compound, symmetry, system, functional, remark, result, experiment
monoclinic Au2Ag8Zn, "C2/m, monoclinic", -, DFT-r2SCAN, -, volume 17.0 Å³/atom, -
orthorhombic RuGa2, "Fddd, orthorhombic", -, DFT-PBEsol, -, formation energy -0.44 eV/atom, "formation enthalpy -123 kJ/mol (powder, high-temperature direct synthesis calorimetry)"
trigonal Ca3ZnAl3Sn2, "P31m, trigonal", -, r²SCAN+D3(BJ)-ATM, -, density of states within about 0.4 eV of the Fermi level 0.318 states/eV per atom, -
monoclinic Cu2GeO3, "Cc, monoclinic", "(010) surface plane, 10.6 Å slab", DFT-HSE06, -, calculated band gap 1.77 eV, -
orthorhombic NbRu5, "Cmmm, orthorhombic", "(100) surface plane, 3.8 Å slab", vdW-DF3-opt1, -, density of states within about 0.2 eV of the Fermi level 1.622 states/eV per atom, -
Zr2TiNi, P4mm, "(110) surface, 4.4 Å film", DFT-r2SCAN, -, surface energy 1.60 J/m2, -
HfV2O7, Pa-3, "Zr substituting for V, 1 in 8", DFT-PBEsol, -, substitution energy 0.91 eV, -
tetragonal BaSr2Zn, "P4mm, tetragonal", "neutral Va_{Sr} (12-fold site), periodic cell with 32 atoms", DFT-r2SCAN, -, density of states within about 0.4 eV of the Fermi level 1.046 states/eV per atom, -
orthorhombic In3B2PAs4, "Imm2, orthorhombic", "(100) surface plane, 5.7 Å slab", DFT-r2SCAN, -, surface energy 0.56 J/m2, -
L12 UAl3, -, "neutral H_{i}, 32-site supercell, μ_U at the U-rich limit", DFT-HSE06, doubtful: it includes the strain energy of another functional's geometry, formation energy 0.24 eV, -
orthorhombic Rh5Sn, "Cmmm, orthorhombic", -, N12, doubtful: it includes the strain energy of another functional's geometry, formation energy -0.22 eV/atom, -
trigonal Al2Se3, "P3m1, trigonal", "neutral Al_{i}, periodic cell with 45 atoms", HSE06+D3(BJ), -, calculated widest gap near the Fermi level 1.175 eV; calculated gap between filled and empty levels 0.000 eV, "undoped Al2Se3 (wurtzite, P63mc): band gap 3.1 eV (298 K)"
monoclinic Sn3Ge4, "Cm, monoclinic", -, PBE0, -, calculated widest gap near the Fermi level 0.424 eV; calculated gap between filled and empty levels 0.424 eV, -
rhombohedral PbGe2Br6, "R-3m, rhombohedral", -, HLE17, -, calculated widest gap near the Fermi level 2.927 eV; calculated gap between filled and empty levels 2.927 eV, -
tetragonal HfNi6Sn, "P4/mmm, tetragonal", "Bi_{Sn}, sublattice concentration 1/4", rev-vdW-DF2, "doubtful: the average over energy may be far from the value at the Fermi level itself, and can even change the other way", density of states within about 0.4 eV of the Fermi level 0.485 states/eV per atom, -
ScS, P63/mmc, "(10-10) surface, 6.1 Å film", DFT-HSE06, -, calculated band gap 0.00 eV, "bulk ScS (Fm-3m): band gap 0 eV (metallic, no gap)"